First-principles data

r²SCAN gives KBa2Mn2Bi5 [Ama2] a cell volume per atom of 34 A^3/atom.
r²SCAN gives ZnAlPS [No. 146] a cell volume per atom of 23 A^3/atom.
r²SCAN+rVV10 gives RbCuGe2S5 [P2221] a cell volume per atom of 22 A^3/atom.
r²SCAN+D4 gives PCl5 [P63/mmc] a cell volume per atom of 27 A^3/atom.
GGA-PBE gives LaTaON2 [Pna21] a cell volume per atom of 13 A^3/atom.
r²SCANh gives CuZn2GaSe4 [No. 111] a cell volume per atom of 22 A^3/atom.
r²SCAN+U gives iron dioxide [No. 14] a cell volume per atom of 11 A^3/atom. When FeO2 (P1) is measured, the volume is 14.21 Å³/atom (diffraction).
r²SCAN predicts that HoHSe [P-6m2] has a cell volume per atom of 16 A^3/atom.
r²SCAN gives MnCu2Be [No. 225] a cell volume per atom of 11 A^3/atom.
LAK gives BaCaZnP2 [No. 36] a cell volume per atom of 25 A^3/atom.
r²SCAN+rVV10 gives LiBaAs [No. 194] a cell volume per atom of 27 A^3/atom.
r²SCAN predicts that FeCoP [F-43m] has a cell volume per atom of 12 A^3/atom.